Computed values

Formula, Space group, Case, experiment, Method, Remark, Result
Pt3Te2, R32, -, -, PBEsol, -, elastic constant C33 189.6 GPa; elastic constant C44 31.92 GPa; Poisson's ratio (Hill average) 0.358; longitudinal speed of sound in a polycrystal 3.611 km/s; transverse speed of sound in a polycrystal 1.699 km/s; elastic Debye temperature 207.1 K
MoHf8, I4/mmm, -, -, PBEsol, -, volume 20.7 Å³/atom
Nb6Cr, C2/m, +3% biaxial strain in the (010) plane, -, r2SCAN, -, longest distance from Nb to its first shell of neighbours 3.518 Å; strain normal to the (010) plane -3.285 %
Ru5WSi4, P4/mmm, -, -, r2SCAN, -, volume 12.8 Å³/atom
CaKPO4, P21/c, -, -, HSE06, doubtful, hole mass (harmonic mean over directions) 6.115 m_e
ZrNa2SeO6, R-3, -, -, HSE06, -, volume 11.0 Å³/atom
InK2CsBr4, I4/mmm, at 2 GPa, -, r2SCAN-L, -, hole mass (harmonic mean over directions) 0.426 m_e
BaCu2P2, P4/nmm, +3% biaxial strain in the (001) plane, -, PBEsol, -, "density of states within about 0.2 eV of the Fermi level 0.411 states/eV per atom; mean in-plane stress, positive in tension 4.327 GPa"
Cu9Mn2Sb, P4/mmm, on the lattice of Mn2Ni9Sb, -, N12, -, density of states within about 0.4 eV of the Fermi level 0.633 states/eV per atom; spin polarisation near the Fermi level -51.46 %; largest spin moment on one atom 3.204 μB
Au5Ti3, P4/mmm, -, -, PBEsol, -, density of states within about 0.2 eV of the Fermi level 0.926 states/eV per atom; largest spin moment on one atom 0.001 μB; spin polarisation near the Fermi level 11.15 %
Bi2Zn2Ba, I4/mmm, -, -, revTPSS, -, density of states within about 0.2 eV of the Fermi level 0.259 states/eV per atom
C10H4F3NO2S, P21/c, -, -, HSE06+D3(BJ), -, lowest optical phonon at the zone centre (negative if imaginary) 14.00 cm⁻¹
C8H32B6CrO2, P21/c, at 6 GPa, -, optB88-vdW, "not the ground state; doubtful: the run may have ended in a false, metastable or unconverged electronic or spin state", hole mass (harmonic mean over directions) 7.833 m_e; largest spin moment on one atom 1.786 μB
SiO2, P21/c, -2% biaxial strain in the (001) plane, "unstrained SiO2 (P42/mnm): optical gap = 8.75 eV (single crystal, 290 K, optical absorption threshold)", r2SCAN, doubtful, computed smallest direct gap 6.518 eV
GaNiPtTi, F-43m, -, -, r2SCAN, -, density 11.05 g/cm³; mean distance to the nearest neighbour 2.627 Å; lattice constant a 6.066 Å; mean distance from the Pt site to its 8 nearest neighbours 2.627 Å
InCs2Cl5, P4/mmm, -, -, PBEsol+D3(BJ), doubtful: it includes the strain energy of another functional's geometry, formation energy -1.76 eV/atom
Eu2O2S, P-3m1, -, -, PBEsol, -, volume 17.0 Å³/atom
CdZnGe2As4, I-4, +0.8% uniaxial strain along [001], -, r2SCAN, -, "energy relative to the unstrained cell 0.310 meV/atom; uniaxial stress, positive in tension 0.520 GPa"
NbCo3NiAg, Cc, -, -, r2SCAN, doubtful, energy relative to the R3m order 6.465 meV/atom
NiIr2W3, P4/mmm, -, -, HSE03, -, elastic constant C33 520.9 GPa; elastic constant C44 212.6 GPa; Poisson's ratio (Hill average) 0.274; longitudinal speed of sound in a polycrystal 5.437 km/s; transverse speed of sound in a polycrystal 3.032 km/s; elastic Debye temperature 414.8 K
Ni3Pt5, Cmmm, spins alternating (100) planes, -, PBEsol, -, computed band gap 0.00 eV
Pd3RuGe2Si2, P4mm, -, -, r2SCAN, -, density of states within about 0.2 eV of the Fermi level 0.180 states/eV per atom; spin polarisation near the Fermi level 18.57 %; largest spin moment on one atom 0.587 μB
Ni4SiGe, Pmn21, -, -, r2SCAN, -, density of states within about 0.4 eV of the Fermi level 0.405 states/eV per atom; shear modulus (Hill average) 61.23 GPa; Young's modulus (Hill average) 166.3 GPa; Poisson's ratio (Hill average) 0.358; longitudinal speed of sound in a polycrystal 5.762 km/s; transverse speed of sound in a polycrystal 2.710 km/s
FeCoIn, I4mm, -, -, HISS, -, net magnetic moment 1.61 μB/atom
Ni5Pt7, Pmm2, -, -, PBEsol+DMFT, -, largest lasting moment of a d shell in the paramagnet 0.522 μB; largest instantaneous moment of a d shell 1.061 μB; mass enhancement of the quasiparticles 1.792
CdPb4Se2Te3, R3m, -, -, GAM, -, formation energy -0.34 eV/atom
Al3Fe4Mn, P4/mmm, -1% uniaxial strain along [001], -, PBEsol, -, "largest spin moment on one atom 1.771 μB; uniaxial stress, positive in tension -2.090 GPa"
Be2CaNa2F8, R-3m, -, -, PET-MAD-S 1.6 (machine-learned potential), -, bulk modulus 62 GPa
TaK3SeTe3, R3m, -0.5% uniaxial strain along [0001], -, r2SCAN, -, mean electron effective mass 1.00 m_e
VO2, Fm-3m, -, -, PET-OMat-S (machine-learned potential), -, shear modulus (Hill average) 131.6 GPa; Young's modulus (Hill average) 338.2 GPa; elastic constant C11 599.5 GPa; elastic constant C12 94.27 GPa; elastic constant C44 82.33 GPa; Poisson's ratio (Hill average) 0.285
InAg6Al, P4/mmm, -, -, r2SCAN, -, formation energy -0.03 eV/atom
AlAgGeS4, I-4, "+2% uniaxial strain along [001], other dimensions held", -, HSE06+BSE, -, binding energy of the lowest direct exciton 0.459 eV; reflectance at 589 nm 19.58 %; refractive index at 589 nm 2.588